First-principles data

wurtzite CdO (P63mc), +2% uniaxial strain along [11-20], other dimensions held by HSE06 hybrid DFT → theoretical smallest direct gap 1.103 eV [experiment: unstrained CdO (phase not stated): smallest direct gap = 2.28 eV (100 K, thermoreflectance)]
Hg4SSe3 (P3m1) by Stillinger-Weber (force field) → bulk modulus 55 GPa
C4H7BrINS2 (Cc, No. 9) by DFT-LDA → theoretical band gap 2.4 eV
AlInTe2 (I4/mcm, No. 140), initial space group C2/c by PET-MAD-S 1.6 (machine-learned potential) → formation energy -0.5 eV per atom
Zr5IrGa2 (I4/mmm) by MACE-MPA-0 (machine-learned potential) → bulk modulus 127 GPa
Rb2WBr2I4 (I4/mmm) by r2SCAN+rVV10 (remark: doubtful: a missing or small moment may come from starting with too little spin, or none) → theoretical band gap 0.0 eV
In6Se5S (P3m1) by HLE17 → hole mass (harmonic mean over directions) 0.303 m_e
SnGeSc4Te8 (R3m, No. 160) by DFT-LDA (remark: doubtful) → mean electron effective mass 1.09 electron masses
Mn2O3 (Ia-3) by DFT-LDA → largest spin moment on one atom 3.003 μB [experiment: Mn2O3 (Pbca): ordered moment = 3.5 μB (for Mn, 2 K, neutron powder diffraction)]
Ni4Ir (Immm, No. 71) by BLYP → net magnetic moment 0.4 μB per atom
NiTiGeSi (Pmn21, No. 31) by GGA-PBEsol → volume 13 Å³ per atom
SiCl4 (I-43m), at 2 GPa by PBEsol+D3(BJ) → theoretical smallest direct gap 6.020 eV
OsTiSr2O6 (Fm-3m, No. 225) by PET-OMat-S (machine-learned potential) → bulk modulus 180 GPa
InSc2S (R-3m, No. 166) by MACE-MPA-0 (machine-learned potential) → shear modulus (Hill average) 42.50 GPa, Young's modulus (Hill average) 107.5 GPa, elastic constant C11 127.0 GPa, elastic constant C12 42.13 GPa, elastic constant C13 52.75 GPa, elastic constant C33 137.8 GPa
PbCu2O3 (Pmmn) by GGA-PBEsol → density of states within about 0.4 eV of the Fermi level 0.329 states/eV per atom
C8H4N2 (P21/c), at 1.5 GPa by HSE06+D3 → theoretical smallest direct gap 4.063 eV